DFT results

Q: What does DFT (LDA) give for Cd2HgSSe2 in P3m1?
A: The enthalpy of formation is -0.45 eV/atom.

Task: estimate the CAM-B3LYP result for Na2AuH5 in I4mm.
Answer: theoretical Eg (direct) 5.652 eV

Q: What does DFT-PBEsol give for InAl2As2Sb in P3m1?
A: The elastic modulus C13 is 32.63 GPa, the elastic modulus C33 is 115.1 GPa, the elastic modulus C44 is 26.56 GPa, the Poisson's ratio from the Hill-averaged bulk and shear moduli is 0.280, the empirical-model Hv is 4.625 GPa and the longitudinal sound speed in the polycrystalline material is 4.673 km/s.

Q: What does WC give for LiAu2Si in Fm-3m?
A: The mean atomic volume is 15.0 Å^3/atom.

Q: What does DFT-r2SCAN give for Rb2NbSeCl5 in No. 107 (remark: without LO-TO splitting)?
A: The highest phonon wavenumber at q = 0 (without LO–TO splitting) is 344 1/cm.

Task: estimate the DFT-r2SCAN result for Hf6NiGe2 (hafnium nickel germanide) in No. 189 (ε_[0001] = +0.5%, uniaxial).
Answer: mean atomic volume 19.0 Å^3/atom

Q: What does PET-OMAD-S (machine-learned potential) give for W2TaMo3 in Cmm2?
A: The bulk modulus is 257 GPa.

Task: estimate the DFT-r2SCAN result for InScAl3Sb5 in Imm2.
Answer: enthalpy of formation -0.31 eV/atom

Q: What does DFT-r2SCAN give for KTlTeSe4 in No. 8 (+2.4% biaxial (001) strain at constant perpendicular cell length)?
A: The average nearest-neighbor distance ⟨dNN⟩ is 2.736 Å, the d_min(Tl–first shell) is 3.315 Å and the longest Tl–neighbour distance in the first coordination sphere is 3.953 Å.

Task: estimate the DFT-PBEsol result for TiHfZr2 in P4/mmm.
Answer: bulk modulus 102 GPa

Task: estimate the rSCAN result for HfZrCSe in No. 187 (in the unit cell of HfZrCS).
Answer: electronic DOS in a window of about ±0.2 eV centered on the Fermi energy 0.163 states/eV per atom

Q: What does DFT-HSE06 give for L12 Pd3Sn in Pm-3m?
A: The theoretical energy gap is 0.00 eV.

Q: What does PET-OMat-S+D3(BJ) (machine-learned potential) give for CoGa2Se4 (cobalt gallium selenide) in No. 121 (+1.5% (001) biaxial strain)?
A: The max. Γ phonon freq. (computed cell) is 273.6 1/cm, the strain energy is 2.158 meV per atom and the avg. in-plane stress (+ = tension) is 0.985 GPa.

Q: What does r2SCAN+SOC give for Cs2HgGeSe4 in No. 121?
A: The theoretical energy gap is 1.86 eV.

Q: What does DFT-HSE06 give for In3Al2As3Sb2 in R3m (+1.5% biaxial strain in the (10-10) plane)?
A: The mean atomic volume is 29.3 Å^3/atom.

Q: What does rev-vdW-DF2 give for CaSn2Se2S in No. 38 (remark: doubtful: the cell and its end members may not have kept one structure)?
A: The mixing energy relative to CaSn2S3 and CaSn2Se3 in the I4/mmm structure is 6.629 meV per atom.

Task: estimate the r2SCAN+rVV10 result for YTiF6 (yttrium titanium fluoride) in No. 225.
Answer: mean atomic volume 17.6 Å^3/atom

Q: What does M11-L give for YAgZnAl2 in I4mm (on the lattice of YCuZnAl2)?
A: The electronic DOS in a window of about ±0.2 eV centered on the Fermi energy is 0.357 states/eV per atom.

Q: What does DFT-PBEsol give for NaZnCdAlSe3S in P1?
A: The average high-frequency dielectric constant is 5.891 and the n_avg (long-wavelength limit, mean over directions) is 2.427.

Q: What does OFR2 give for HfNb5Pd2 intermetallic in No. 71?
A: The mean atomic volume is 17.2 Å^3/atom.

Task: estimate the HISS result for Nb2PdPt5 intermetallic in No. 21.
Answer: electronic DOS in a window of about ±0.4 eV centered on the Fermi energy 0.324 states/eV per atom and mixing energy relative to NbPd3 and NbPt3 in the I4/mmm structure -6.401 meV per atom

Task: estimate the DFT-HSE06 result for CaMgAgAuCd in No. 20 (in the unit cell of CaMgAgAuZn).
Answer: theoretical energy gap 0.00 eV

Task: estimate the HISS result for InRh2NiC in P4/mmm.
Answer: electronic DOS in a window of about ±0.2 eV centered on the Fermi energy 0.205 states/eV per atom, G_VRH 82.09 GPa, E_Hill 221.3 GPa, elastic modulus C11 436.2 GPa, elastic modulus C12 181.6 GPa and elastic modulus C13 157.5 GPa

Q: What does vdW-DF-cx give for SrSe (strontium selenide) in No. 194?
A: The theoretical energy gap is 2.53 eV.
Experiment gives SrSe (Fm-3m) a band gap of 3.81 eV (single crystal, optical spectra).